Simulation summary

r²SCAN+U gives BaMn3O4 (space group Pmn2_1, #31) a maximum magnetic moment on an individual atom of 3.98 Bohr magnetons, a spontaneous magnetization of 0.47 T and an energy change from FM to the most stable non-FM ordering of -104 meV per magnetic atom.

r²SCAN+U predicts that VSiF6 (space group P-31c, #163) has a maximum magnetic moment on an individual atom of 2.32 Bohr magnetons, a spontaneous magnetization of 0.00 T and an energy change from FM to the most stable non-FM ordering of -1 meV per magnetic atom.

r2SCAN predicts that EuAuGe (space group P6_3/mmc, #194) has a maximum magnetic moment on an individual atom of 6.76 Bohr magnetons, a spontaneous magnetization of 0.00 T, a magnitude of the spin polarization at the Fermi level of 0.0 % and an energy change from FM to the most stable non-FM ordering of -3 meV per magnetic atom.

PBE predicts that ScNbMn2Ge2 (space group Pmn2_1, #31) has a maximum magnetic moment on an individual atom of 2.66 Bohr magnetons, a spontaneous magnetization of 0.00 T, a magnitude of the spin polarization at the Fermi level of 0.0 % and an energy change from FM to the most stable non-FM ordering of -44 meV per magnetic atom.

r²SCAN+U gives Co2SiO4 (space group Pmn2_1, #31) a maximum magnetic moment on an individual atom of 2.52 Bohr magnetons, a spontaneous magnetization of 0.00 T and an energy change from FM to the most stable non-FM ordering of -18 meV per magnetic atom. Experimentally, Co2SiO4 (olivine, Pnma) has an ordered moment of 3.37 μB (single crystal, for Co, 2.5 K, Co2 site (x,1/4,z), total moment, single-crystal neutron diffraction).

r²SCAN+U predicts that CoPO4 (space group C222_1, #20) has a maximum magnetic moment on an individual atom of 2.90 Bohr magnetons, a spontaneous magnetization of 0.00 T and an energy change from FM to the most stable non-FM ordering of -20 meV per magnetic atom. Experiment gives CoPO4 (Pnma) an ordered moment of 3.1 μB (for Co, neutron powder diffraction).

r²SCAN+U predicts that NiFeReO6 (space group P-42_1m, #113) has a maximum magnetic moment on an individual atom of 3.97 Bohr magnetons, a spontaneous magnetization of 0.00 T and an energy change from FM to the most stable non-FM ordering of -51 meV per magnetic atom.

PBE gives CaGdAlO4 (space group Cmc2_1, #36) a maximum magnetic moment on an individual atom of 6.78 Bohr magnetons, a spontaneous magnetization of 0.00 T and an energy change from FM to the most stable non-FM ordering of -2 meV per magnetic atom.